First-principles data

Calculations on tetragonal ThIrSi (space group P4/nmm) with PBE yield a max. atomic moment of 0.18 Bohr magnetons, a saturation magnetization of 0.00 T, a magnitude of the spin polarization at the Fermi level of 0.0 % and an E(lowest non-FM order) − E(FM) of -0.8 meV per magnetic atom.
With r2SCAN, we obtain for cubic dirhodium phosphide (space group Fm3̄m) a total magnetic moment per atom of 0.00 μB per atom.
Calculations on tetragonal UMg₂Ru₂ (space group I4/mmm) with r2SCAN yield a volume per atom of 18.1 Å³ per atom.
With r2SCAN, we obtain for monoclinic Au₃PO₄ (space group C2/c) a formation energy per atom of -0.89 eV atom⁻¹.
Calculations on tetragonal Pb₂MgGe₂O₇ (space group P4̄2₁m) with r2SCAN yield a formation energy per atom of -1.86 eV atom⁻¹.
With r2SCAN+rVV10, we obtain for cubic ScRu₂Sb (space group Fm3̄m) a volume per atom of 15.8 Å³ per atom.
Calculations on orthorhombic cobalt monogermanide (space group Pnma) with r2SCAN yield a formation energy per atom of -0.10 eV atom⁻¹.
Calculations on Ga-containing Si(001) at +2% strain in equilibrium with a reservoir of Br at Δμ = −0.08 eV with VASP (PBE) yield a surface free energy of 0.343 J/m^2, a clearing potential Δμ_clear of -0.971 eV, an average surface stress of -0.116 N/m, a chemical-potential margin to the nearest phase boundary of 0.84 eV and a segregation energy E_seg of -0.230 eV.
Calculations on BaAg2GeS4 (space group I-42m) with r2SCAN+rVV10 yield a volume per atom of 23.2 Å³ per atom. When BaAg2GeS4 (I-42m) is measured, the volume is 23.36 Å³/atom (diffraction).
With r2SCAN+U, we obtain for orthorhombic copper dichromate (space group Cmcm) a computed electronic band gap of 1.09 eV.
With r2SCAN, we obtain for tetragonal Ru₂GaGe (space group P4/mmm) a computed electronic band gap of 0.00 eV.
Calculations on tetragonal Tl₂Zn₃Ga₄S₁₂ (space group I4̄) with r2SCAN+rVV10 yield a total magnetic moment per atom of 0.00 μB per atom.
With r2SCAN+rVV10, we obtain for the (01-12) surface of alpha-Ta2C (space group P-3m1) a surface energy σ of 3.47 J/m^2.
With r2SCAN, we obtain for monoclinic Pb₂CdTeO₆ (space group P2₁/c) a ρ_calc of 8.80 g cm⁻³, a decomposition energy (negative if stable) of 15 meV per atom and a cohesive energy per atom of 3.87 eV atom⁻¹. When Pb2CdTeO6 (monoclinic) is measured, the density is 8.932 g/cm³ (calculated from X-ray cell).
With r2SCAN, we obtain for rhombohedral LaTaC₂ (space group R3̄m) a total magnetic moment per atom of 0.00 μB per atom.
With r2SCAN, we obtain for monoclinic molybdenum diarsenide (space group C2/m) a volume per atom of 17.0 Å³ per atom. Measurements on MoAs2 (C2) find a volume of 16.77 Å³/atom (diffraction).
With r2SCAN, we obtain for rhombohedral Cs₃C₈ (space group R3̄m) a volume per atom of 30.5 Å³ per atom.
With DD-r2SCANH with spin-orbit coupling, we obtain for tetragonal lanthanum oxybromide (space group P4/nmm) a computed electronic band gap of 6.06 eV. In the lab, it shows an optical gap of 5.35 eV (powder, diffuse reflectance edge).
Calculations on Ti3SnC2 MAX phase (space group P63/mmc) with r2SCAN yield a formation energy per atom of -0.89 eV atom⁻¹.
Calculations on NaPaO3 (space group R-3) with r2SCAN+rVV10 yield a total magnetic moment per atom of 0.00 μB per atom.
With r2SCAN, we obtain for monoclinic CaCeBi₂O₆ (space group Pm) a volume per atom of 17.7 Å³ per atom.
With r2SCAN, we obtain for monoclinic Cs₄CdO₃ (space group C2/c) a volume per atom of 28.3 Å³ per atom.
With band alignment in G0W0 (on r2SCAN's bands), we obtain for the (111) surface of spinel zinc aluminum selenide (atoms: as cut) a G0W0 ionization potential of 6.29 eV and an electron affinity from one-shot GW of 3.25 eV.
Calculations on TlPb2BiO4 (space group Cmm2) with r2SCAN+rVV10 yield a volume per atom of 19.9 Å³ per atom.